Computed values

[DFT-PBE] AgMnO2 in P63/mmc: mass per unit volume = 6.363 g cm⁻³, avg. NN distance rNN = 2.054 Å, unit cell dimension a = 3.068 Å, unit cell dimension c = 12.47 Å, mean Mn-site bond distance (CN = 6) = 2.028 Å
[DFT-PBE] TaNb2N3 in Amm2, no. 38, +2% axial strain in the [100] direction: V/N = 10.9 A^3/atom
[rev-vdW-DF2] MoSn2S2Se4 in P-3m1, no. 164, at p = 1.5 GPa: V/N = 22.2 A^3/atom
[DFT-HSE06] layered hexagonal AlN in P6_3/mmc, no. 194, P63/mmc symmetry prior to optimization: calculated smallest direct gap = 4.749 eV; vs experiment: AlN (F-43m): smallest direct gap = 5.93 eV (film, spectroscopic ellipsometry)
[r²SCAN+D3(BJ)] Cs2Cu2Br3Cl3 in Fmm2, no. 42 (remark: doubtful: it includes the strain energy of another functional's geometry): E_form = -1.36 eV per atom
[DFT (LDA)] YTe3 in Cmcm, no. 63, shear strain of +3% between the [010] and [001] directions: N(E) within ~0.2 eV of EF = 0.244 states/eV per atom
[WC] WMo in R-3m: calculated energy gap = 0.00 eV
[DFT-PBEsol] CaCdAsBr in P-6m2, no. 187 (remark: doubtful): elastic tensor component C44 = 8.71 GPa, VRH Poisson's ratio = 0.378, polycrystalline longitudinal elastic wave velocity vl = 3.539 km/s, transverse wave speed cT in a polycrystalline solid = 1.566 km/s, elastic-constant Debye temperature TD = 169.6 K
[CHGNet 0.3.0 (machine-learned potential)] Nd2CuO4 in I4/mmm, no. 139, -1.5% (001) biaxial strain: strain energy = 5.949 meV atom⁻¹, mean biaxial stress (tension positive) = -4.761 GPa
[CHGNet 0.3.0 (machine-learned potential)] CsCl-type CsAu in Pm-3m, no. 221 (remark: without LO-TO splitting): highest Γ-point phonon frequency = 26 cm^-1
[LAK] β-Sn3N4 in P6_3/m, no. 176 (remark: doubtful): reciprocal of the direction-averaged inverse hole effective mass = 2.352 m₀
[MACE-MPA-0 (machine-learned potential)] TiHf2NbO8 in P2, no. 3, -0.75% axial strain in the [010] direction: V/N = 13.5 A^3/atom
[MS2] zinc-blende SiGe in F-43m, +1.6% biaxial strain in the (110) plane: V/N = 21.9 A^3/atom
[PET-OMat-S (machine-learned potential)] CdNiSeTe in R3m, no. 160: Voigt–Reuss–Hill shear modulus = 7.99 GPa, VRH Young's modulus = 22.78 GPa, elastic tensor component C11 = 57.84 GPa, elastic tensor component C12 = 42.52 GPa, elastic tensor component C13 = 46.74 GPa, elastic tensor component C33 = 82.25 GPa
[DFT (LDA)] HfZr2VS8 in P3m1: V/N = 19.6 A^3/atom
[MACE-MPA-0+D3(BJ) (machine-learned potential)] LuScSi2O7 in C2, no. 5: V/N = 12.0 A^3/atom